Simulation summary

crystal & space group & case & functional & incompressibility [GPa] & experiment \\
\hline
α-tantalum & - & - & DFT-PBE & 196 & bulk modulus 192 GPa (bcc) \\
Cu$_{3}$GaIn$_{2}$Se$_{6}$ & P-4m2 & - & SevenNet-0 (machine-learned potential) & 52 & - \\
Hf2GeSn & R3m & - & DFT-PBE & 88 & - \\
Ta2MoN3 & P-6m2 & - & DFT-PBEsol & 365 & - \\
Hf4Si3Ge & P2/m & - & PET-OMat-S (machine-learned potential) & 118 & - \\
B2 CoFe & - & - & r2SCAN+rVV10 & 202 & bulk modulus 188 GPa (300 K) \\
ordered Ga$_{0.5}$Al$_{0.5}$P & P-4m2 & lattice parameters set to GaAlAs$_{2}$ values & PET-OMAD-S+D3(BJ) (machine-learned potential) & 52 & - \\
Mg$_{2}$N$_{4}$SiSn & Aem2 & - & MACE-MPA-0 (machine-learned potential) & 133 & - \\
rutile titanium dioxide & - & - & Buckingham (force field) & 237 & bulk modulus 215 GPa (rutile) \\
Co4TiGe & P-6m2 & - & MACE-MPA-0 (machine-learned potential) & 199 & - \\
α-zirconium nitride bromide & - & - & MACE-MPA-0+D3(BJ) (machine-learned potential) & 45 & - \\
O$_{8}$Si$_{2}$SnTi & Cmmm & - & MACE-MPA-0 (machine-learned potential) & 233 & - \\
niobium arsenide & I4$_{1}$md & - & optB88-vdW & 156 & bulk modulus 180 GPa (tetragonal, high-pressure XRD) \\
Ge$_{2}$NbSi$_{2}$Ti & C2 & - & MACE-MPA-0 (machine-learned potential) & 173 & - \\
CGeSn$_{2}$ & P-4m2 & - & PET-OMat-S (machine-learned potential) & 66 & - \\
AlMg$_{3}$ & Pm-3m & - & r2SCAN+rVV10 & 49 & - \\